First-principles data

[PET-OMat-S (machine-learned potential)] Sn₃GeO₈ (Pmmm), ε_biax = -1.5% in the (001) plane: total energy per atom referenced to zero strain = 8.909 meV atom⁻¹, average in-plane stress (tensile positive) = -8.207 GPa
[optB88-vdW] indium gallium yttrium nitride In₂GaYN₄ (Pm), pressure: 3 GPa: volume = 15.3 A^3/atom
[PET-OMAD-S+D3(BJ) (machine-learned potential)] rutile ZnF2 (P42/mnm), at 2.5 GPa: volume = 11.2 A^3/atom [experiment: ZnF2 (P42/mnm) at ambient pressure: volume = 11.56 Å³/atom (293 K, diffraction)]
[DFT (r2SCAN)] CuSrLaTeO6 (F-43m): volume = 12.9 A^3/atom
[r2SCAN+rVV10] InAlB₂N₄ (P3m1), lattice parameters set to GaAlB₂N₄ values: theoretical bandgap energy = 0.00 eV
[PBE+U] rhombohedral FeF3 (R-3c): maximum spin magnetic moment on a single atom = 4.468 μB [experiment: ordered moment = 4.45 μB (rhombohedral, for Fe, neutron diffraction)]
[DFT (r2SCAN)] fluorite-type PtAl₂, lattice parameters set to PtGa₂ values: mean NN distance = 2.570 angstrom, average nearest-neighbor distance at the 4-coordinate Al site = 2.570 angstrom
[DFT-PBEsol] intermetallic RuRh (P6̄m2): volume = 13.4 A^3/atom
[GFN1-xTB (tight binding)] GeSi₄C₅ (P3m1): B0 = 197 GPa
[revTPSS] η-AuSn₄ (Ccce): theoretical bandgap energy = 0.00 eV
[PBE+D3(BJ)] aluminum antimonide AlSb, lattice parameters set to GaSb values: B0 = 57 GPa [experiment: unstrained AlSb (zincblende, F-43m): bulk modulus = 58.2 GPa]
[DFT-PBEsol] hafnium vanadium nitride HfVN₂ (P4/mmm), -3.6% axial strain in the [100] direction (remark: not the ground state): electronic DOS in a window of about ±0.2 eV centered on the Fermi energy = 0.718 states/eV per atom, mean Fermi velocity ⟨vF⟩ = 3.865 10⁵ m/s, spin polarisation near the Fermi level = 43.28 %, maximum spin magnetic moment on a single atom = 1.012 μB
[RPBE] intermetallic MnFeNi₆ (P4/mmm): electronic DOS in a window of about ±0.2 eV centered on the Fermi energy = 0.691 states/eV per atom, spin polarisation near the Fermi level = -45.31 %, maximum spin magnetic moment on a single atom = 3.363 μB
[hybrid DFT (HSE06)] Si₂GeSn (P4̄m2), ε_biax = -1% in the (110) plane: theoretical smallest valence-to-conduction band gap at the same k-point = 0.851 eV
[PET-MAD-S 1.6 (machine-learned potential)] SiO₂ (Pna2₁), ε_biax = -3% in the (001) plane: volume = 13.8 A^3/atom [experiment: unstrained SiO2 (P3221): volume = 12.56 Å³/atom (diffraction)]
[DFT-PBEsol] Pr2MgSnO6 (P4/mmm): electronic DOS in a window of about ±0.2 eV centered on the Fermi energy = 1.757 states/eV per atom, spin polarisation near the Fermi level = 100 %, maximum spin magnetic moment on a single atom = 1.921 μB